First-principles data

* orthorhombic HgRaTeS (Cmc2₁): an optimally tuned hybrid with spin-orbit coupling calculated band-gap energy 1.54 eV
* α-BIBO: r2SCAN+D3 ΔH_f -2.31 eV per atom
* cubic tungstia (WO₃) (Fd3̄m): DFT-r2SCAN theoretical density 5.73 g/cm^3, energy relative to competing phases 50 meV/atom, cohesive energy of the solid 6.39 eV per atom; vs expt.: WO3 (P21/c): density 7.16 g/cm³ (crystalline, approximate), cohesive energy 2439.8 kJ/mol (standard enthalpy of atomisation at 298 K)
* tetragonal Cd₅SbTe₄ (I4̄m2): r2SCAN+rVV10 atomic volume 34.4 Å³ per atom
* orthorhombic ScAgS₂ (Cmmm): DFT-r2SCAN atomic volume 19.4 Å³ per atom
* InGaS2 (P21/m), start: r²SCAN: G₀W₀@r2SCAN minimum over k of E_c(k) − E_v(k) in r2SCAN-based G0W0 2.54 eV, difference between the direct and fundamental band gaps (G0W0 from r2SCAN) 0.00 eV
* orthorhombic Tl₂Hg₄TmNa (Amm2): DFT-r2SCAN ΔH_f -0.25 eV per atom
* tetragonal MgF₆ (I4/mmm): DFT-r2SCAN atomic volume 14.4 Å³ per atom
* tetragonal YLiSb₂ (P4/nmm): PET-MAD, harmonic, on a structure that the potential relaxed and DFT didn't wavenumber of the lowest-lying q = 0 optical phonon computed with an ML potential (negative for an unstable mode) 58 cm⁻¹, MLIP highest zone-center phonon frequency without the non-analytical correction 345 cm⁻¹, lowest phonon frequency at cell-doubling wavevectors from a machine-learning potential (negative if imaginary) 32 cm⁻¹, most negative phonon frequency (MLIP, 0 if no imaginary modes) 0 cm⁻¹, MLIP maximum phonon frequency 363 cm⁻¹, ⟨ω_ph⟩ (ML potential) 156 cm⁻¹
* KNaTe (Pnma): a learned potential, Reuss's bound at 300 K, on a structure that the potential relaxed and DFT didn't bulk modulus in the Reuss approximation at 300 K computed with a machine-learned force field 18.3 GPa
* BiOBr (Cmcm): HSE06+D3 atomic volume 21.8 Å³ per atom; vs expt.: BiOBr (P4/nmm): volume 20.64 Å³/atom (diffraction)
* tetragonal Ir₂PuB₂C (I4/mmm): time-dependent LDA main EELS peak energy (TDDFT) 32.2 eV
* rhombohedral Sn₅AgSb₃P (R3m): r2SCAN+rVV10 atomic volume 26.2 Å³ per atom
* trigonal Mo₂ScNaO₈ (P3̄m1): DFT-r2SCAN ΔH_f -2.53 eV per atom
* trigonal AlGaYb (P3̄m1): DFT-r2SCAN bulk resistivity at room temperature 17.1 μΩ·cm
* rhombohedral Zn₄AgTe₄Br (R3m): r2SCAN+rVV10 magnetic moment 0.00 μB per atom
* tetragonal TlLiC₄O₄ (I4̄): DFT-r2SCAN atomic volume 14.3 Å³ per atom
* tetragonal MgCaGe₂N₄ (I4̄): DFT-HSE06 calculated smallest direct gap 3.60 eV
* cubic AlTlCs₂F₆ (Fm3̄m): DFT-r2SCAN ion-clamped dielectric constant 2.48, min ω_opt(Γ) 63 cm⁻¹, wavenumber of the highest vibrational mode at the Brillouin zone center with TO–LO splitting 614 cm⁻¹
* tetragonal strontium monoaluminate (SrAl₂O₄) (I4̄): DFT-r2SCAN bulk elastic modulus 75 GPa
* orthorhombic HgAg₂F₄ (Pbam): r2SCAN+rVV10 theoretical density 7.94 g/cm^3, cohesive energy of the solid 2.86 eV per atom, DOS(E_F) 0.042 per eV per atom
* cubic RuSr₂H₆ (Fm3̄m): r2SCAN+rVV10 magnetic moment 0.00 μB per atom
* tetragonal Be₄KSiAs₂ (P4/mmm): DFT-r2SCAN ΔH_f -0.21 eV per atom
* hexagonal TlMgY (P6̄2m): r2SCAN+rVV10, from the Fermi surface mean plasma energy ħω_p 1.44 eV